Crystal & Symmetry & Case & Functional & Result & expt. \\
\hline
Al$_{4}$NP$_{2}$As & P$\bar{4}$m2 & - & BEEF-vdW & calculated direct gap E$_{g}$,dir 1.051 eV & - \\
AlSiCN & P3m1 & +1.2% biaxial strain in the (0001) plane & hybrid DFT (HSE06) & calculated direct gap E$_{g}$,dir 5.272 eV & - \\
Cs3LuBrCl5 & P1 & - & hybrid DFT (HSE06) & calculated direct gap E$_{g}$,dir 5.973 eV & - \\
LiLaNBr & R3m & - & DFT-PBEsol & calculated direct gap E$_{g}$,dir 2.291 eV & - \\
ScIn$_{2}$N$_{3}$ & Immm & - & DFT (r2SCAN) & calculated direct gap E$_{g}$,dir 1.747 eV & - \\
beta-Si$_{3}$N$_{4}$ & - & +3.38% [0001]/[11$\bar{2}$0] shear strain & hybrid DFT (HSE06) & calculated direct gap E$_{g}$,dir 6.028 eV; strain energy E$_{s}$ 4.017 meV/atom; stress in shear 3.670 GPa & unstrained Si3N4 (Fd-3m): band gap = 5.05 eV \\
double perovskite Ba$_{2}$ScSbO$_{6}$ & - & - & GW (G₀W₀@r2SCAN) & calculated direct gap E$_{g}$,dir 5.923 eV & band gap = 4.2 eV (powder, diffuse reflectance) \\
Sr$_{3}$Sn$_{2}$O$_{7}$ & Cmmm & - & hybrid DFT (HSE06) & calculated direct gap E$_{g}$,dir 3.846 eV & - \\
AlBP$_{2}$ & Pmn2$_{1}$ & +2.25% [100] uniaxial strain & DFT (LDA) & calculated direct gap E$_{g}$,dir 0.557 eV & - \\
RbKS$_{5}$ & Cm & pressurized to 1.5 GPa & HISS & calculated direct gap E$_{g}$,dir 2.921 eV & - \\
Li$_{2}$CdSnSe$_{4}$ & I$\bar{4}$2m & - & HISS & calculated direct gap E$_{g}$,dir 2.656 eV & Li2CdSnSe4 (Pna21): band gap = 2.2 eV (powder, diffuse reflectance) \\
CsYS$_{2}$ & P6$_{3}$/mmc & - & DFT (r2SCAN) & calculated direct gap E$_{g}$,dir 3.216 eV & - \\